DFT results

With DFT-LDA, we obtain for MoAl$_{2}$ [P4/mmm, no. 123] (+1.5% biaxial strain in the (001) plane, other dimensions held) a density of states within about 0.2 eV of the Fermi level of 0.516 states/eV per atom and a mean Fermi velocity of 4.008 10⁵ m/s.

With DFT (PBE), we obtain for orthorhombic tridymite (silicon(IV) oxide) [C222$_{1}$, no. 20] a longest distance from O to its first shell of neighbours of 1.637 Å.

Calculations on ordered PbGe$_{0.25}$Sn$_{0.75}$ [P2, no. 3] with r2SCAN meta-GGA yield a density of 7.087 g/cm³, a mean distance to the nearest neighbour of 2.806 Å, a lattice constant a of 6.618 Å, a lattice constant b of 6.657 Å, a lattice constant c of 6.689 Å and a β of the conventional cell of 90.35 °.

With DFT (PBEsol), we obtain for CaCd$_{2}$Sb$_{2}$ [P$\bar{3}$m1, no. 164] a lattice constant a of 4.639 Å, a lattice constant c of 7.489 Å, a density of 6.048 g/cm³ and a mean distance to the nearest neighbour of 2.931 Å. Experiment gives CaCd2Sb2 (P-3m1) a = 4.649, c = 7.597 Å (diffraction).

Calculations on Ru$_{5}$Rh [C2/m, no. 12] (+1.6% biaxial strain in the (001) plane) with r2SCAN meta-GGA yield a volume of 14 Å³/atom.

With PET-MAD-S 1.6 (machine-learned potential), we obtain for trigonal Se [P3221] (remark: doubtful: it includes the strain energy of another functional's geometry) an energy relative to the C2/m structure of -235.6 meV/atom.

Calculations on β-Bi$_{2}$Pd (-3.6% uniaxial strain along [110]) with r²SCAN+rVV10 (remark: doubtful) yield an energy relative to the unstrained cell of 4.608 meV/atom.

With GW (G0W0 from PBE), we obtain for Ga3PAsSb [Cm] a theoretical band gap of 0.9 eV.

With DFT (PBEsol), we obtain for Ge$_{7}$C [Amm2, no. 38] (remark: without LO-TO splitting) a highest zone-center phonon frequency of 541 cm-1.

With DFT (PBE), we obtain for PbTi$_{2}$SnO$_{6}$ [P4/mmm, no. 123] a volume of 12 Å³/atom.

With optB88-vdW, we obtain for 2H-tungsten(IV) sulfide [P6$_{3}$/mmc, no. 194] (-1.5% biaxial strain in the (0001) plane) a hole mass (harmonic mean over directions) of 0.758 m_e, an energy relative to the unstrained cell of 7.637 meV/atom and a mean in-plane stress, positive in tension of -4.536 GPa. As measured, WS2 (single layer, P63/mmc) has a hole mass of 0.4 m_e (monolayer, film, 110 K, ARPES).

With PBE+D3, we obtain for ordered Al$_{0.5}$In$_{0.5}$Sb [P$\bar{4}$m2, no. 115] a volume of 33 Å³/atom.

Calculations on ordered ZnSe$_{0.4}$Te$_{0.6}$ [I$\bar{4}$m2, no. 119] with PET-OMAD-S+D3(BJ) (machine-learned potential) yield a shear modulus (Hill average) of 24.71 GPa, a Young's modulus (Hill average) of 64.98 GPa, an elastic constant C11 of 100.5 GPa, an elastic constant C12 of 28.29 GPa, an elastic constant C13 of 47.52 GPa and an elastic constant C33 of 78.08 GPa.

With DFT-LDA, we obtain for RbAgCuBr$_{4}$ [I$\bar{4}$m2, no. 119] a theoretical band gap of 0.0 eV.

Calculations on ScAlO$_{3}$ (scandium orthoaluminate) [C2/m, no. 12] with r2SCAN meta-GGA yield a theoretical band gap of 4.6 eV.

With PW91, we obtain for rutile tin(IV) oxide [P4$_{2}$/mnm, no. 136] (+1.5% biaxial strain in the (001) plane) a volume of 13 Å³/atom. Experimentally, unstrained SnO2 (P42/mnm) has a volume of 11.92 Å³/atom (diffraction).

Calculations on Fe7Co [Immm] (+1% biaxial strain in the (001) plane, other dimensions held) with MEAM (force field) yield an energy relative to the unstrained cell of 3.111 meV/atom and a mean in-plane stress, positive in tension of 4.154 GPa.

Calculations on h-magnesium monoxide [P6$_{3}$/mmc, no. 194] (-2.4% biaxial strain in the (11-20) plane) with DFT (PBEsol) yield a static dielectric constant of 7. Experiment gives unstrained MgO (phase not stated) a static permittivity of 9.65 (298 K, at 100 Hz).

With SCAN, we obtain for YScGa$_{2}$N$_{4}$ [I$\bar{4}$, no. 82] a theoretical smallest direct gap of 3.103 eV.

Calculations on Ba$_{2}$ZrTiO$_{6}$ [Fm$\bar{3}$m, no. 225] (-1.5% uniaxial strain along [110]) with rigid-ion Morse (force field) yield an energy relative to the unstrained cell of 2.353 meV/atom and a uniaxial stress, positive in tension of -3.706 GPa.

With DFT-LDA, we obtain for AlBNSb [P3m1, no. 156] (on the lattice of AlBNAs) a density of states within about 0.2 eV of the Fermi level of 0.273 states/eV per atom.

With DFT (PBE), we obtain for AgInTe$_{2}$ (silver indium ditelluride) [R3m, no. 160] (-0.8% biaxial strain in the (11-20) plane) a volume of 35 Å³/atom. In experiments on unstrained AgInTe2 (I-42d), the volume is 33.02 Å³/atom (diffraction).

With r2SCAN meta-GGA, we obtain for L12 AuCu$_{3}$ a volume of 13 Å³/atom. Measurements on it find a volume of 13.08 Å³/atom (diffraction).

Calculations on Ba$_{2}$NiZn$_{2}$F$_{10}$ [C2/m, no. 12] with PBE+U yield a largest spin moment on one atom of 1.830 μB.